First-principles data

Compound & Space group & Case & Method & Remark & Result & experimental value \\
\hline
PtSn₂S₃Se₃ & No. 8 & at 3 GPa & DD-RSH-CAM & - & calculated smallest direct gap 1.713 eV & - \\
Al₂GaScN₄ & No. 6 & ε_biax = -1.5% in the (100) plane, all other strains zero & DD-RSH-CAM & - & calculated smallest direct gap 5.189 eV & - \\
rhombohedral AlLaO₃ & - & [11̄00]–[112̄0] shear strain: +1.5% & hybrid DFT (HSE06) & - & calculated smallest direct gap 5.154 eV & unstrained AlLaO3 (R-3c): band gap 5.6 eV (single crystal, optical measurement) \\
PS & No. 15 & at 3 GPa & HSE06+D3 & - & calculated smallest direct gap 2.636 eV & - \\
ScAlN2 & P4/nmm & - & M08-HX & - & calculated smallest direct gap 3.980 eV & - \\
ZnCdMg₂Te₄ & No. 115 & - & DD-RSH-CAM+SOC & - & calculated smallest direct gap 2.545 eV & - \\
InScF₄ & No. 15 & - & DD-RSH-CAM & - & calculated smallest direct gap 4.828 eV & - \\
Be₄KAs₃ & No. 123 & - & hybrid DFT (HSE06) & - & calculated smallest direct gap 1.568 eV & - \\
Al5AsSb4 & Imm2 & at 0.5 GPa & DD-r2SCANH & - & calculated smallest direct gap 1.631 eV & - \\
ZnCaLi₂Rb₂Se₄ & No. 21 & [010]–[001] shear strain: +3.38% & hybrid DFT (HSE06) & - & calculated smallest direct gap 3.312 eV & - \\
Li2MgCdN2 & R3m & on the lattice of Li2MgZnN2 & hybrid DFT (HSE06) & - & calculated smallest direct gap 2.002 eV & - \\
BaNa₄Sb₂ & No. 166 & - & evGW@r2SCAN & - & calculated smallest direct gap 1.878 eV & - \\
Zn₄S₃Se & No. 115 & at 16 GPa & DFT-PBEsol & - & calculated smallest direct gap 2.375 eV & - \\
InCd₂KSe₄ & No. 121 & under biaxial strain of +1% in the (001) plane & hybrid DFT (HSE06) & doubtful: it relaxed to a cell whose proportions differ from the given one's by over 8% & calculated smallest direct gap 1.605 eV; energy relative to the unstrained cell 0.418 meV/atom; mean in-plane stress, positive in tension 0.208 GPa & - \\
MgZnHg2S4 & I-42m & on the lattice of MgCdHg2S4 & hybrid DFT (HSE06) & - & calculated smallest direct gap 1.660 eV & - \\
BeKAs & No. 187 & - & DFT-PBEsol & - & calculated smallest direct gap 1.079 eV & - \\